Simulation summary

CaBeO2 (P3121) was studied in r2SCAN, where its mean Bader basin volume (Ca) equals 11.4 Å³, its mean Bader basin volume (Be) equals 1.4 Å³ and its mean Bader basin volume (O) equals 14.6 Å³.
Within r2SCAN+rVV10, C16H10BrN4O3Re (P-1) is found to have a formation energy of -0.16 eV/atom.
cubic Ra2CdOsO6 (Fm-3m) was studied in r2SCAN, where its formation energy equals -2.02 eV/atom.
Within r2SCAN, LuRh3C (Pm-3m) is found to have a states at the Fermi level of 0.079 per eV per atom.
trigonal GeSiCl (P-3m1) was studied in r2SCAN+rVV10, where its hole mass (in the ab plane) equals 0.37 m_e and its hole mass (along c) equals 12 m_e.
Within r2SCAN, tetragonal Ru2MnGe (P4/mmm) is found to have a site moments (Ru) of -0.12 μB and a site moments (Mn) of 3.37 μB. Experimentally, Ru2MnGe (Fm-3m) has an ordered moment of 3.8 μB (for Mn, neutron diffraction).
Within r2SCAN+U, monoclinic Cu2AsPO7 (Cm) is found to have a nearest neighbours (P–O) of 1.51 Å, a nearest neighbours (As–O) of 1.67 Å and a nearest neighbours (Cu–O) of 1.92 Å.
orthorhombic YMoN3 (Cmcm) was studied in r2SCAN, where its nearest neighbours (Mo–N) equals 1.81 Å and its nearest neighbours (Y–N) equals 2.38 Å.
rhombohedral Y8GeSi3Te4 (R-3m) was studied in r2SCAN+rVV10, where its permittivity at 633 nm (ε1) equals 5.7 and its permittivity at 633 nm (ε2) equals 11.
Within HSE06, monoclinic Na2ThPuTe4 (P2/m) is found to have a calculated band gap of 0.00 eV.
Within r2SCAN+rVV10, monoclinic RbAcVS4 (P2_1/m) is found to have a net magnetic moment of 0.00 μB/atom.
Within r2SCAN+rVV10, monoclinic Sr2GeSbAs (P2_1/m) is found to have a formation energy of -0.90 eV/atom.
monoclinic WSb2O6 (P2_1) was studied in r2SCAN, where its gap slope with pressure equals -86.8 meV/GPa, its calculated gap slope with log volume equals 4.69 eV, its calculated least direct gap slope with log volume equals 4.66 eV and its hydrostatic bulk modulus equals 54.0 GPa.
monoclinic Cs4TeClF (P2_1/m) was studied in r2SCAN+rVV10, where its mean Bader charge (Cs) equals 0.80 e, its mean Bader charge (Te) equals -1.46 e, its mean Bader charge (Cl) equals -0.86 e and its mean Bader charge (F) equals -0.88 e.
La2Nb2O5Se2 (I4/mmm) was studied in r2SCAN, where its mean spins with what they induce (Nb) equals 0.72 μB.
monoclinic KNa3Rh2O6 (C2/m) was studied in r2SCAN, where its formation energy equals -1.35 eV/atom.
tetragonal TiTaMoRu (P4mm) was studied in r2SCAN, where its unscreened plasma energy of free electrons equals 5.72 eV, its least unscreened plasma energy over polarisations equals 5.26 eV, its lowest plasmon equals 11.19 eV, its sunlight absorbed by an opaque piece equals 39 %, its daylight through a 10 nm film equals 15 % and its width of hyperbolic range equals 0.00 eV.
Within r2SCAN, triclinic Cs2Li2TiO4 (P-1) is found to have an electron density of states mass of 0.70 m_e, an effective density of conduction states at 300 K of 1.5e+19 per cm³, a distance to the next conduction band of 0.46 eV, a hole mass of 6.5 m_e, a hole density of states mass of 9.2 m_e and an effective density of valence states at 300 K of 7e+20 per cm³.
Within r2SCAN, rhombohedral La3ScAl8 (R3m) is found to have an electrons per atom (filled shells, La 5d) of 2.5, a band centre from the Fermi level (filled shells, La 5d) of -2.10 eV, an electrons per atom (filled shells, La 4f) of 0.2, a band centre from the Fermi level (filled shells, La 4f) of -1.36 eV, an electrons per atom (filled shells, Sc 3d) of 1.8 and a band centre from the Fermi level (filled shells, Sc 3d) of -1.34 eV.
Within r2SCAN+rVV10 shifted to the HSE06 gap, triclinic C10H7NO2 (P-1) is found to have a refractive index at 589 nm (at 27° from b) of 1.58, a refractive index at 589 nm (at 34° from a) of 1.97 and a refractive index at 589 nm (at 14° from c) of 3.39.
orthorhombic SrLaAuTe2Se (Cmcm) was studied in r2SCAN + spin-orbit coupling, where its valence spin splitting equals 0.00 meV, its valence spin splitting coefficient α equals 0.00 eV Å, its conduction spin splitting equals 0.00 meV and its conduction spin splitting coefficient α equals 0.00 eV Å.
tetragonal Ca2Ni3AgSb4 (P-4m2) was studied in r2SCAN, where its interband ε2 (0.5 eV) equals 72, its interband ε2 (0.75 eV) equals 42, its interband ε2 (1 eV) equals 28, its interband ε2 (1.25 eV) equals 19, its interband ε2 (1.5 eV) equals 12 and its interband ε2 (2 eV) equals 7.4.
rhombohedral bismuth sulfide (R-3c) was studied in r2SCAN+rVV10, where its electrons per atom (filled shells, Bi 6s) equals 2.0, its band centre from the valence band top (filled shells, Bi 6s) equals -10.35 eV, its electrons per atom (filled shells, Bi 6p) equals 2.1, its electrons per atom (filled shells, S 3p) equals 4.7 and its band centre from the valence band top (filled shells, S 3p) equals -2.57 eV.
Within r2SCAN, RuRh3Zn2 (P4/mmm) is found to have a shear modulus of 101 GPa, a Young's modulus of 263 GPa, a Poisson ratio of 0.31, a density of 11.1 g/cm³, a hydrostatic bulk modulus of 222 GPa and a universal anisotropy index of 1.8.